DD-RSH-CAM run on GeSi11 [P31m] finished: calculated max. energy gap near EF = 0.866 eV, calculated ε(lowest unoccupied) − ε(highest occupied) = 0.866 eV
HSE run on mullite-type Al4Bi2O9, H-for-O substitution (site 3 of 4), 1 out of 18 finished: calculated max. energy gap near EF = 3.496 eV, calculated ε(lowest unoccupied) − ε(highest occupied) = 0.000 eV
r²SCAN run on Cd6Mg2S3Se5 [Cm, #8], neutral antisite Se on the S sublattice (site 3 of 3), supercell size: 32 atoms finished: calculated max. energy gap near EF = 1.490 eV, calculated ε(lowest unoccupied) − ε(highest occupied) = 1.490 eV
HISS run on AgBiCl6Li2 [R3, #146], Si-for-Bi substitution, 1 out of 4 (remark: doubtful) finished: calculated max. energy gap near EF = 2.356 eV
HSE run on AsGa5InSb5 [P2, #3] finished: calculated max. energy gap near EF = 0.570 eV, calculated ε(lowest unoccupied) − ε(highest occupied) = 0.570 eV
HSE run on Al2SiTe [I-42d], Ge substituting for Al, 1 in 16 (remark: doubtful) finished: calculated max. energy gap near EF = 0.887 eV, net μ_spin per cell = 0.500 Bohr magnetons, maximum site-projected spin moment = 0.096 Bohr magnetons
HSE run on orthorhombic MgN2Si [Pna21, #33], Zn-for-Si substitution, 1 out of 8 finished: calculated max. energy gap near EF = 3.706 eV, calculated ε(lowest unoccupied) − ε(highest occupied) = 0.984 eV, net μ_spin per cell = 2 Bohr magnetons, maximum site-projected spin moment = 0.460 Bohr magnetons [measured: undoped MgN2Si (Pna21): band gap = 5.6 eV (X-ray emission and absorption)]
HSE run on O8PbZr3 [I-42m, #121], neutral O-site vacancy (3-fold site), supercell size: 24 atoms finished: calculated max. energy gap near EF = 2.287 eV, calculated ε(lowest unoccupied) − ε(highest occupied) = 2.287 eV
HSE run on C2CrO6Rb [R-3, #148], B-for-C substitution, 1 out of 8 finished: calculated max. energy gap near EF = 3.042 eV, calculated ε(lowest unoccupied) − ε(highest occupied) = 1.248 eV, net μ_spin per cell = 11 Bohr magnetons, maximum site-projected spin moment = 2.630 Bohr magnetons
r²SCAN run on Bi2O9Si3 [P63/m, #176] finished: calculated max. energy gap near EF = 4.215 eV, calculated ε(lowest unoccupied) − ε(highest occupied) = 4.215 eV
M05-2X run on Al2Bi2O7Sr [R32, #155], Si-for-Al substitution, 1 out of 8 finished: calculated max. energy gap near EF = 4.605 eV, maximum site-projected spin moment = 0.123 Bohr magnetons
DSH run on As4Be2SiSn [I-4, #82], Bi-for-As substitution, dopant: Bi, 25% finished: calculated max. energy gap near EF = 0.750 eV, calculated ε(lowest unoccupied) − ε(highest occupied) = 0.750 eV
r²SCAN run on CaMgO8S2 [P-3m1, #164] finished: calculated max. energy gap near EF = 6.574 eV, calculated ε(lowest unoccupied) − ε(highest occupied) = 6.574 eV
evGW0@r2SCAN run on orthorhombic Ba2O4Si [Pnma, #62] finished: calculated max. energy gap near EF = 7.101 eV, calculated ε(lowest unoccupied) − ε(highest occupied) = 7.101 eV
r²SCAN run on rock-salt KCl [Fm-3m], neutral Cl vacancy, 32-atom cell finished: calculated max. energy gap near EF = 4.509 eV, calculated ε(lowest unoccupied) − ε(highest occupied) = 0.690 eV [measured: undoped KCl (Fm-3m): band gap = 8.7 eV]
HSE06+D3(BJ) run on Ga5In3S2Se6 [Pm, #6], Zn-for-Ga substitution (site 4 of 5), 1 out of 10 finished: calculated max. energy gap near EF = 1.321 eV, calculated ε(lowest unoccupied) − ε(highest occupied) = 0.000 eV
optB88-vdW run on AgCdCuSiTe4 [I-4, #82], Au-for-Cd substitution, 1 out of 5 finished: calculated max. energy gap near EF = 0.269 eV, calculated ε(lowest unoccupied) − ε(highest occupied) = 0.000 eV
HSE run on Fr2NiO2 [I4/mmm], F substituting for O, 1 in 10 (remark: doubtful) finished: calculated max. energy gap near EF = 2.508 eV
HSE run on NaInGe2O6 [C2/c], neutral Na-on-In antisite, 40-atom cell finished: calculated max. energy gap near EF = 2.477 eV, calculated ε(lowest unoccupied) − ε(highest occupied) = 1.843 eV, net μ_spin per cell = 2 Bohr magnetons, maximum site-projected spin moment = 0.784 Bohr magnetons
HSE run on OSe3Te [P1, #1], Bi-for-Se substitution (site 4 of 6), 1 out of 18 finished: calculated max. energy gap near EF = 0.882 eV, calculated ε(lowest unoccupied) − ε(highest occupied) = 0.000 eV
r2SCAN+rVV10 run on CaCr2Se4 [P2/m, #10], neutral Se-site vacancy (3-fold site), supercell size: 28 atoms finished: calculated max. energy gap near EF = 0.357 eV, calculated ε(lowest unoccupied) − ε(highest occupied) = 0.129 eV
HSE run on Al2Ga5InP8 [Pm, #6], neutral Ga-site vacancy (site 3 of 5), supercell size: 32 atoms finished: calculated max. energy gap near EF = 1.671 eV, calculated ε(lowest unoccupied) − ε(highest occupied) = 0.000 eV
HSE run on BaZrO3 [I4/mcm] (remark: doubtful) finished: calculated max. energy gap near EF = 4.699 eV, calculated ε(lowest unoccupied) − ε(highest occupied) = 4.699 eV [measured: BaZrO3 (perovskite, Pm-3m): band gap = 5.0 eV (powder, optical spectroscopy)]
HISS run on orthorhombic InLaO3 finished: calculated max. energy gap near EF = 5.351 eV, calculated ε(lowest unoccupied) − ε(highest occupied) = 5.351 eV